Al2Ba3GaIr3Sr3 in Cm, -1.6% uniaxial strain along [010] by r²SCAN => lattice constant a 7.559 Å, lattice constant b 12.78 Å, lattice constant c 9.031 Å, density 5.455 g/cm³, mean distance to the nearest neighbour 2.883 Å, shortest distance from Al to its first shell of neighbours 2.473 Å
Ti2Nb3Ru5 in P4/mmm by r²SCAN => lattice constant a 3.080 Å, lattice constant c 16.02 Å, density 9.613 g/cm³, mean distance to the nearest neighbour 2.685 Å, shortest distance from Ru to its first shell of neighbours 2.645 Å, longest distance from Ru to its first shell of neighbours 3.336 Å
RhNiCuPt2 in P3m1, at 3 GPa by PBEsol => lattice constant a 4.035 Å, lattice constant c 4.980 Å, density 14.55 g/cm³, mean distance to the nearest neighbour 2.438 Å, mean distance from the Pt site to its first shell of neighbours 2.595 Å
Ba3Fe2NbS9 in P-3m1, at 0.5 GPa by r²SCAN => lattice constant a 6.766 Å, lattice constant c 8.351 Å, density 4.539 g/cm³, mean distance to the nearest neighbour 2.590 Å, shortest distance from Fe to its first shell of neighbours 2.348 Å, longest distance from Fe to its first shell of neighbours 2.422 Å
AsBi3Sb2Y6 in C2, -1.5% uniaxial strain along [100] by r²SCAN => lattice constant a 7.489 Å, lattice constant b 13.19 Å, lattice constant c 7.633 Å, density 6.905 g/cm³, mean distance to the nearest neighbour 3.028 Å, shortest distance from Sb to its first shell of neighbours 3.086 Å
Ag6SnSO8 in I41/amd, +2% biaxial strain in the (110) plane by r²SCAN => lattice constant a 7.068 Å, lattice constant c 18.95 Å, density 6.503 g/cm³, mean distance to the nearest neighbour 1.919 Å, shortest distance from S to its first shell of neighbours 1.484 Å, longest distance from S to its first shell of neighbours 1.484 Å
BiLa2N in P4/nmm by PBEsol => lattice constant a 4.771 Å, lattice constant c 9.416 Å, density 7.760 g/cm³, mean distance to the nearest neighbour 2.601 Å [measured: a = 4.806, c = 9.483 Å]
CrRh5V2 in Amm2, Amm2 order with 50% unlike pairs by r²SCAN => lattice constant a 4.270 Å, lattice constant b 5.350 Å, lattice constant c 9.263 Å, density 10.49 g/cm³, mean distance to the nearest neighbour 2.604 Å